First-principles data

Crystal; Symmetry; Case; Method; Result; experiment
half-Heusler TaFeSb; -; -3% axial strain in the [110] direction; GLLB-SC; calculated Eg 1.55 eV; unstrained TaFeSb (F-43m): band gap 0.53 eV (room-temperature FTIR reflectance)
TlCl; Cmcm; -0.5% biaxial strain in the (100) plane; GGA-PBEsol; "lattice parameter a 4.214 angstrom; unit-cell parameter b 11.82 angstrom; c-axis length 4.640 angstrom; D_calc 6.890 g/cc; average distance from each atom to its closest neighbor 2.939 angstrom; shortest Tl–X distance (X in the first shell) 2.939 angstrom"; unstrained TlCl (Pm-3m): density 7 g/cm³ (288 to 298 K)